Computed values

| formula | symmetry | case | experiment | theory | remark | result |
|---|---|---|---|---|---|---|
| orthorhombic Ga2AlAs3 | Imm2 | (001)-plane biaxial strain: -1% | - | PBEsol+D3(BJ) | - | CBM effective mass 0.07 m₀ |
| elpasolite Cs2LiYCl6 | Fm-3m | -1% strain applied along the [110] axis | unstrained Cs2LiYCl6 (Fm-3m): volume 28.82 Å³/atom (diffraction) | PBEsol | - | cell volume per atom 27.7 Å^3/atom |
| rhombohedral SrGeO3 | R32 | at 10 GPa | - | PBE | without LO-TO splitting | maximum zone-center phonon frequency (no LO-TO splitting) 770 cm⁻¹ |
| CdZnSi2O6 | R3 | - | - | MACE-MPA-0 (machine-learned potential) | - | cell volume per atom 10.7 Å^3/atom |
| tetragonal ordered Mg0.25Zn0.75O | I-42m | - | - | PBE | - | lattice parameter a 4.621 Å; c lattice constant 9.240 Å; mass per unit volume 4.789 g/cc; average nearest-neighbor distance 1.992 Å; shortest O–neighbor distance in the first coordination shell 1.983 Å; distance from oxygen to the furthest atom in its first coordination sphere 2.007 Å |
| rhombohedral ordered AlP0.5As0.5 | R3m | (11-20)-plane biaxial strain: +2.25% | - | GW (G₀W₀@PBE) | - | computed bandgap energy 1.87 eV |
| monoclinic Pt4TiSi3 | Pm | - | - | PBEsol | - | average DOS within approximately ±0.2 eV of the Fermi level 0.354 states/eV per atom |
| 3C-SiC | - | - | band gap 2.4 eV (3C, indirect, low temperature) | LAK | - | computed bandgap energy 2.19 eV |
| Cd | Fm-3m | - | Cd (P63/mmc): shear modulus 24 GPa (polycrystal, 298 K); Cd (hcp, P63/mmc): Young's modulus 51 GPa (polycrystal) | PBE | - | average DOS within approximately ±0.2 eV of the Fermi level 0.385 states/eV per atom; arithmetic mean of the Voigt and Reuss shear moduli 5.80 GPa; Hill Young's modulus EH 16.73 GPa; C11 70.04 GPa; C12 37.19 GPa; C44 2.37 GPa |
| rhombohedral Sc3GaO6 | R3 | - | - | PBEsol | - | computed bandgap energy 4.29 eV |
| orthorhombic BaTiO3 | - | - | BaTiO3 (tetragonal, P4mm): smallest direct gap 3.13 eV (single crystal, 298 K, from k^2 extrapolation, optical absorption edge) | r²SCAN | - | computed minimum vertical band gap 2.975 eV |
| tetragonal Ba2S3 | I4_1md | - | - | MACE-MPA-0 (machine-learned potential) | - | cell volume per atom 30.0 Å^3/atom |
| Ca2TiMoO6 | Fm-3m | - | - | PBEsol | - | ΔHf -2.93 eV/atom |
| FeNi2 | Fmmm | - | FeNi2 (alloy, Fm-3m): saturation moment per atom 1.444 μB (2 K, SQUID) | PBEsol | - | magnetization M 1.26 μ_B/atom |
| rhombohedral AgBiSe2 | - | - | - | r²SCAN+rVV10 | - | computed minimum vertical band gap 1.091 eV |
| orthorhombic WIrO4 | Pmmm | +1% strain applied along the [100] axis | - | MACE-MPA-0 (machine-learned potential) | doubtful: it relaxed to a cell whose proportions differ from the given one's by over 8% | cell volume per atom 11.7 Å^3/atom |